First-principles data

With HSE06, we obtain for ScZrS₃ in P6̄c2, #188 a calculated band gap E_g of 0.00 eV.
With HSE06, we obtain for Ti₃TaIn₂ in P3̄m1, #164 a calculated band gap E_g of 0.00 eV.
Calculations on the (001) surface plane of Co₄AgSe₈ in F4̄3m, #216 (14.9-Å-thick slab) with r2SCAN yield a calculated band gap E_g of 0.00 eV.
Calculations on UCu₂Si₂ in I4/mmm, #139 with HSE06 yield a calculated band gap E_g of 0.00 eV. Experimentally, it has a band gap of 0 eV (a metal, no gap).
Calculations on the (010) surface plane of Sc₃In₂Se₆ in C2/m, #12 (11.5-Å-thick slab) with HSE06 yield a calculated band gap E_g of 0.00 eV.
With r2SCAN+rVV10, we obtain for a freestanding sheet of PtSSe in P3̄m1, #164 (3-layer) a calculated band gap E_g of 0.60 eV.
Calculations on a (100)-oriented film of PdAgF₄ (thickness ≈ 11 Å, indexed as {110} in the underlying tetragonal cell, Br substituted for the outermost F) with HSE06 yield a calculated band gap E_g of 0.00 eV.
With HSE06, we obtain for the (110) surface of RuNi3Al4 in P4/mmm (8.3 Å film) a calculated band gap E_g of 0.00 eV.
Calculations on CsLiCu₂Br₄ in I222, #23 with HISS+SOC yield a calculated band gap E_g of 4.37 eV.
With HISS+SOC, we obtain for the (110) surface plane of Y₃Au₄Ga₂ in C2/m, #12 (8.2-Å-thick slab) a calculated band gap E_g of 0.00 eV.
With HSE06, we obtain for the (10-10) surface of HfMoAs in P-62m (18.3 Å film) a calculated band gap E_g of 0.00 eV.
Calculations on the (001) surface plane of ordered NiGe₀.₅Si₀.₅ in P2₁/m, #11 (17.0-Å-thick slab) with LDA yield a calculated band gap E_g of 0.00 eV.
Calculations on the (100) surface plane of TiSi in Cmmm, #65 (5.4-Å-thick slab) with HSE06 yield a calculated band gap E_g of 0.00 eV. Measurements on bulk TiSi (Pnma) find a band gap of 0 eV (metallic, no gap).
Calculations on Ba₂La₂SiGe₃ in Cm, #8 with HSE06 yield a calculated band gap E_g of 0.00 eV.
With r2SCAN, we obtain for the (112̄0) surface plane of TlCdCrCl₆ in P312, #149 (9.7-Å-thick slab) a calculated band gap E_g of 1.72 eV.
Calculations on ordered Sr₀.₂Ca₀.₈O in C2/m, #12 with HISS yield a calculated band gap E_g of 6.01 eV.
With OFR2, we obtain for the (111) surface plane of CuSn₂ in Fm3̄m, #225 (18.5-Å-thick slab) a calculated band gap E_g of 0.00 eV.
With MVS, we obtain for the (110) surface plane of Zr₅NO₂ in C2/c, #15 (9.8-Å-thick slab) a calculated band gap E_g of 0.00 eV.
With r2SCAN, we obtain for the (110) surface plane of NbWO₄ in I4₁md, #109 (7.3-Å-thick slab) a calculated band gap E_g of 0.00 eV.
Calculations on a (10-11) film of Fe4Ni (about 8 Å thick ({733} on the underlying cubic axes), with Ru for the outermost Fe) with GAM yield a calculated band gap E_g of 0.00 eV.
With PBEsol+DMFT, we obtain for TiBr2I in Cmcm (remark: doubtful: the cell's symmetry or starting geometry may have kept it from a lower structure) a calculated band gap E_g of 0.00 eV.
Calculations on Mg₂NbAs₃ in Cmc2₁, #36 with sX-LDA yield a calculated band gap E_g of 0.00 eV.
With GW (G₀W₀@r2SCAN), we obtain for K₂Y₂Si₂SeS₇ in P1, #1 a calculated band gap E_g of 4.38 eV.
With HISS+SOC, we obtain for the (11-20) surface of SrCuP in P-6m2 (6.1 Å film) a calculated band gap E_g of 1.07 eV.
Calculations on Y₅PdCu₄ in P4/mmm, #123 with r2SCAN+D3(BJ) yield a calculated band gap E_g of 0.00 eV.
With LDA, we obtain for the (100) surface of In2Al3P3As2 in Imm2 (8.1 Å film) a calculated band gap E_g of 1.18 eV.
Calculations on the (101̄0) surface plane of V₂Mo₃Cr₄ in P3̄m1, #164 (7.3-Å-thick slab) with HSE06 yield a calculated band gap E_g of 0.00 eV.
With optB88-vdW, we obtain for CaCu2GaGe in Imm2 a calculated band gap E_g of 0.00 eV.
Calculations on the (112̄0) surface plane of YScCu₂O₄ in P3̄m1, #164 (6.7-Å-thick slab) with PBEsol yield a calculated band gap E_g of 2.20 eV.
With r2SCAN+rVV10, we obtain for CsVSe₂ in C2/c, #15 a calculated band gap E_g of 0.22 eV.
With LDA, we obtain for Na₂TiF₆ in P3̄1m, #162 a calculated band gap E_g of 5.11 eV.
With sX-LDA, we obtain for the (110) surface plane of SnS₂ in I4̄2d, #122 (10.1-Å-thick slab) a calculated band gap E_g of 2.23 eV. In the lab, bulk SnS2 (hexagonal, P-3m1) shows a band gap of 2.3 eV.